compound; space group; theory; result; experiment
PbTeI6; R-3; HSE06 with spin-orbit coupling; "CBM spin splitting (HSE06) 0.000 meV; HSE06+SOC band gap 0.98 eV; spin splitting at the top of the valence band with the HSE06 hybrid functional 0.000 meV; α_R (CBM, HSE06) 0.00 eV Å; Rashba spin-orbit coupling parameter at the top of the valence band in HSE06 0.00 eV Å; HSE06 lowest direct band gap minus fundamental band gap, both including spin–orbit coupling 0.00 eV"; -
NH4GaF4; I4/mcm; HSE06 with spin-orbit coupling; "CBM spin splitting (HSE06) 0.000 meV; HSE06+SOC band gap 7.81 eV; spin splitting at the top of the valence band with the HSE06 hybrid functional 0.000 meV; α_R (CBM, HSE06) 0.00 eV Å; Rashba spin-orbit coupling parameter at the top of the valence band in HSE06 0.00 eV Å; HSE06 lowest direct band gap minus fundamental band gap, both including spin–orbit coupling 0.00 eV"; -
ScHTeS; Cmc21; HSE06 with spin-orbit coupling; "CBM spin splitting (HSE06) 0.000 meV; HSE06+SOC band gap 0.78 eV; fraction of the valence-band-edge spin texture along a single axis (HSE06) 100 %; spin splitting at the top of the valence band with the HSE06 hybrid functional 0.000 meV; Rashba spin-orbit coupling parameter at the top of the valence band in HSE06 0.06 eV Å; HSE06 lowest direct band gap minus fundamental band gap, both including spin–orbit coupling 0.69 eV"; -
CdIn2Se4; P-42m; HSE06 with spin-orbit coupling; "CBM spin splitting (HSE06) 0.000 meV; HSE06+SOC band gap 1.78 eV; spin splitting at the top of the valence band with the HSE06 hybrid functional 0.000 meV; Δ_SO (HSE06+SOC) 0.415 eV; α_R (CBM, HSE06) 0.03 eV Å; Rashba spin-orbit coupling parameter at the top of the valence band in HSE06 0.05 eV Å"; band gap = 1.55 eV (photocurrent spectral response in a photoelectrochemical cell)
LiW2N4H3; R3m; HSE06 with spin-orbit coupling; "CBM spin splitting (HSE06) 43 meV; HSE06+SOC band gap 1.34 eV; spin splitting at the top of the valence band with the HSE06 hybrid functional 0.000 meV; Rashba spin-orbit coupling parameter at the top of the valence band in HSE06 0.00 eV Å; HSE06 lowest direct band gap minus fundamental band gap, both including spin–orbit coupling 0.26 eV; valley splitting at the valence band maximum (HSE06) 0.000 meV"; -
PbLa3BiO4(SO4)S2; Cc; HSE06 with spin-orbit coupling; "CBM spin splitting (HSE06) 489 meV; α_R (CBM, HSE06) 4.04 eV Å; Rashba character of the spin texture around the conduction band minimum in HSE06 49 %; single-axis share of the spin texture at the conduction band minimum in HSE06 93 %; HSE06 overall share of conduction-band-edge spins along a single axis 91 %; valley splitting at the valence band maximum (HSE06) 0.000 meV"; -
Li2GeTe3; Imm2; HSE06 with spin-orbit coupling; "CBM spin splitting (HSE06) 15 meV; HSE06+SOC band gap 0.53 eV; fraction of the valence-band-edge spin texture along a single axis (HSE06) 77 %; spin splitting at the top of the valence band with the HSE06 hybrid functional 4 meV; Rashba spin-orbit coupling parameter at the top of the valence band in HSE06 0.15 eV Å; HSE06 lowest direct band gap minus fundamental band gap, both including spin–orbit coupling 0.19 eV"; -
Ba5Sb2Te5F6; Pm; HSE06 with spin-orbit coupling; CBM spin splitting (HSE06) 1 meV; -
Ba2PtH4; P-6m2; HSE06 with spin-orbit coupling; "CBM spin splitting (HSE06) 6 meV; HSE06+SOC band gap 0.76 eV; fraction of the valence-band-edge spin texture along a single axis (HSE06) 99 %; spin splitting at the top of the valence band with the HSE06 hybrid functional 43 meV; Rashba spin-orbit coupling parameter at the top of the valence band in HSE06 0.71 eV Å; HSE06 lowest direct band gap minus fundamental band gap, both including spin–orbit coupling 0.22 eV"; -
Sr3CaH4Br4; P4mm; HSE06 with spin-orbit coupling; "CBM spin splitting (HSE06) 0.000 meV; HSE06+SOC band gap 4.66 eV; spin splitting at the top of the valence band with the HSE06 hybrid functional 0.000 meV; α_R (CBM, HSE06) 0.00 eV Å; Rashba spin-orbit coupling parameter at the top of the valence band in HSE06 0.01 eV Å; HSE06 lowest direct band gap minus fundamental band gap, both including spin–orbit coupling 0.00 eV"; -
LiMoN2H; P3m1; HSE06 with spin-orbit coupling; "CBM spin splitting (HSE06) 11 meV; HSE06+SOC band gap 0.35 eV; spin splitting at the top of the valence band with the HSE06 hybrid functional 0.000 meV; Rashba spin-orbit coupling parameter at the top of the valence band in HSE06 0.01 eV Å; HSE06 lowest direct band gap minus fundamental band gap, both including spin–orbit coupling 0.76 eV; valley splitting at the valence band maximum (HSE06) 0.000 meV"; -
CsBiF4; Pnma; HSE06 with spin-orbit coupling; "CBM spin splitting (HSE06) 0.000 meV; HSE06+SOC band gap 5.43 eV; spin splitting at the top of the valence band with the HSE06 hybrid functional 0.000 meV; α_R (CBM, HSE06) 0.00 eV Å; Rashba spin-orbit coupling parameter at the top of the valence band in HSE06 0.00 eV Å; HSE06 lowest direct band gap minus fundamental band gap, both including spin–orbit coupling 0.14 eV"; -